DFT results

Q: What does RPBE give for kesterite copper manganese tin sulfide?
A: The maximum atom-resolved spin moment is 4.348 μ_B.
Measurements on Cu2MnSnS4 (I-42m) find an ordered moment of 4.28 μB (for Mn, at 2 K, by neutron diffraction, on a single crystal).

Q: What does PBE+U give for chromium tantalate in No. 109?
A: The maximum atom-resolved spin moment is 2.940 μ_B.

Q: What does DFT (PBEsol) give for Ca$_{3}$Mn$_{2}$O$_{7}$ in No. 63 (-3.6% biaxial strain in the (001) plane)?
A: The maximum atom-resolved spin moment is 2.572 μ_B and the average in-plane normal stress (+ tensile, − compressive) is -14.02 GPa.

Q: What does PBE+U give for Eu$_{3}$FeC$_{3}$ in No. 176?
A: The maximum atom-resolved spin moment is 6.680 μ_B.

Q: What does RPBE give for LaYCr$_{2}$O$_{6}$ in No. 146 (at 2.5 GPa)?
A: The maximum atom-resolved spin moment is 2.631 μ_B.

Task: estimate the LDA (VWN) result for nickel oxide in No. 166.
Answer: maximum atom-resolved spin moment 1.222 μ_B
Measurements on it find an ordered moment of 2 μB (rhombohedral, for Ni, neutron diffraction).

Q: What does DFT (r2SCAN) give for CsNiZn$_{3}$F$_{9}$ in No. 188?
A: The maximum atom-resolved spin moment is 1.770 μ_B.

Q: What does DFT (r2SCAN) give for ordered Cs$_{0.25}$Li$_{0.75}$FeF$_{3}$ in No. 6?
A: The maximum atom-resolved spin moment is 3.690 μ_B.

Task: estimate the DFT (PBE) result for NiBi2SnO6 in R3.
Answer: maximum atom-resolved spin moment 1.555 μ_B

Q: What does hybrid DFT (HSE06) give for cubic rubidium hexafluoromanganate(IV)?
A: The maximum atom-resolved spin moment is 2.892 μ_B.

Q: What does revTPSS give for YMnSe$_{3}$ in No. 194?
A: The maximum atom-resolved spin moment is 3.849 μ_B.

Q: What does HSEsol give for CuTiF6 in P-1 (on the lattice of CuSnF6)?
A: The maximum atom-resolved spin moment is 0.847 μ_B.

Task: estimate the DFT (r2SCAN) result for Hg$_{4}$InFeO$_{7}$ in No. 194.
Answer: maximum atom-resolved spin moment 3.990 μ_B

Q: What does hybrid DFT (HSE06) give for CrVSe$_{4}$ in No. 74 (at 1 GPa)?
A: The maximum atom-resolved spin moment is 2.921 μ_B.

Q: What does DFT (PBEsol) give for potassium hexachloromolybdate(III) in No. 225?
A: The maximum atom-resolved spin moment is 2.282 μ_B.

Q: What does DFT (PBE) give for Ta$_{3}$Ni$_{20}$B$_{6}$ in No. 225?
A: The maximum atom-resolved spin moment is 0.000 μ_B.